Crystal  Space group  Theory  Remark  Calculated direct band gap [eV]  expt.
Bi₂MnTe₄  R3̄m  HSE06+D3  D3 may have made this false  0.97  band gap 0.17 eV (single crystal, 30 K, infrared interband onset)